First-principles data

[HSE06] Ge4Se3S (R3m): calculated direct gap Eg^dir = 0.45 eV, calculated Eg (with SOC) = 0.44 eV; vs expt.: GeS0.25Se0.75 (alloy, Pnma): band gap = 1.27 eV (nanostructure, diffuse reflectance)
[HSE06] Ag20Bi3TcOF31 (Cm, #8): calculated direct gap Eg^dir = 2.46 eV
[HSE06] AgGa5S8 (P-4, #81): calculated direct gap Eg^dir = 2.25 eV, calculated Eg (with SOC) = 2.23 eV
[r2SCANh] KY2PS2 (P-3m1, #164): calculated direct gap Eg^dir = 2.57 eV, calculated Eg (with SOC) = 1.62 eV, crystal density = 3.47 g/cm³
[HSE06] RbGa3O5 (Pbcm, #57): calculated direct gap Eg^dir = 4.35 eV, calculated Eg (with SOC) = 4.35 eV
[HSE06] Ag2GeS3 (Cc): calculated direct gap Eg^dir = 2.17 eV, calculated Eg (with SOC) = 2.04 eV; vs expt.: Ag2GeS3 (Cmc21): smallest direct gap = 2.13 eV (powder, UV-vis diffuse reflectance), band gap = 1.98 eV (optical absorption edge)
[HSE06] C-type gadolinium oxide: calculated direct gap Eg^dir = 5.18 eV, calculated Eg (with SOC) = 5.12 eV; vs expt.: band gap = 5.3 eV (bixbyite); Gd2O3 (C2/m): optical gap = 5.1 eV (roughly, at an unstated temperature, by electron energy-loss spectroscopy, on a thinned polycrystal)
[HSE06] Be2SbI (I-42d, #122): calculated direct gap Eg^dir = 2.52 eV
[HSE06] Ba12TiO8(O2)6 (I4/mmm): calculated direct gap Eg^dir = 3.20 eV, calculated Eg (with SOC) = 2.84 eV
[HSE06] RbHf2N3 (P-3m1): calculated direct gap Eg^dir = 3.37 eV, calculated Eg (with SOC) = 2.51 eV
[HSE06] Ca5CuV3O13 (P63/m, #176): calculated direct gap Eg^dir = 3.34 eV
[HSEsol] YGaN2 (Pna21): calculated direct gap Eg^dir = 3.61 eV, calculated Eg (with SOC) = 3.61 eV, crystal density = 5.55 g/cm³, formation energy with respect to competing phases = 196 meV per atom
[HSE06] YSc3O6 (Ia-3): calculated direct gap Eg^dir = 5.47 eV, calculated Eg (with SOC) = 5.41 eV
[HSE06] SrCaSeS (R3m, #160): calculated direct gap Eg^dir = 3.85 eV, calculated Eg (with SOC) = 2.99 eV
[HSE06] Ba2BiI (R-3m): calculated direct gap Eg^dir = 1.60 eV, calculated Eg (with SOC) = 1.02 eV, crystal density = 5.32 g/cm³, formation energy with respect to competing phases = -20 meV per atom
[HSE06] ZnGeN2 (zinc germanium nitride) (P3m1, #156): calculated direct gap Eg^dir = 2.89 eV, calculated Eg (with SOC) = 2.66 eV, crystal density = 6.78 g/cm³, formation energy with respect to competing phases = 365 meV per atom; vs expt.: ZnGeN2 (Pna21): band gap = 3.3 eV (approximate value), band gap = 3.4 eV (direct)